DFT results

With N12, we obtain for substitutional Ta on the Al site (Ta$_{\mathrm{Al}}$) in D0c AlPt$_{3}$ (1 in 8) a density of states within about 0.4 eV of the Fermi energy of 0.533 states/eV per atom.
Calculations on a (101) slab of tetragonal Sc$_{2}$O in I4$_{1}$/amd (11.9 Å film) with r2SCAN+D3(BJ)-ATM yield a density of states within about 0.2 eV of the Fermi energy of 0.815 states/eV per atom.
Calculations on tetragonal Pt$_{4}$La$_{4}$Sr in I4/m with BEEF-vdW (remark: doubtful: it includes the strain energy of another functional's geometry) yield a formation energy per atom of -1.02 eV per atom.
Calculations on substitutional Ag on the Pt site (Ag$_{\mathrm{Pt}}$) in tetragonal PtCs$_{3}$H$_{5}$ in P4/mbm (1 in 4) with DFT (PBEsol) yield a total spin moment m$_{s}$ of the cell of 0.999 Bohr magnetons and a largest atomic spin magnetic moment of 0.181 Bohr magnetons.
Calculations on substitutional P on the O site (P$_{\mathrm{O}}$) in cubic W$_{4}$BaO$_{12}$ in Im-3m (1 in 24) with DFT (PBEsol) yield a substitution energy E$_{sub}$ of 6.46 eV.
Calculations on a (010) slab of monoclinic NbTaN in P2$_{1}$/m (6.2 Å film) with DFT (PBEsol) yield a work function Φ of 3.65 eV.
With PBE0, we obtain for monoclinic Zn$_{2}$CaCs$_{2}$S$_{4}$ in C2/m a compression modulus of 30 GPa.
With HSE06 hybrid DFT, we obtain for a (100) slab of orthorhombic Sn$_{2}$PtPd$_{2}$ in Cmc2$_{1}$ (6.5 Å film) a calculated bandgap of 0.00 eV.
Calculations on stannite Cu2HgSnSe4 in I-42m with HSE06 hybrid DFT yield a V/N of 24.9 A^3/atom. In the lab, it shows a volume of 24.25 Å³/atom (diffraction).
With r2SCAN meta-GGA, we obtain for a neutral missing Sc atom (v$_{\mathrm{Sc}}$) in cubic Sc$_{2}$LaO$_{4}$ in Fd-3m (56-atom cell) a density of states within about 0.4 eV of the Fermi energy of 0.320 states/eV per atom.
With DFT-LDA, we obtain for monoclinic ZnMg$_{4}$CdO$_{6}$ in Cm an electron band mass of 0.28 m₀.
Calculations on the (110) surface of Ba8Ca in I4/mmm (9.0 Å film) with r2SCAN meta-GGA yield a γ$_{surf}$ of 0.32 J/m2.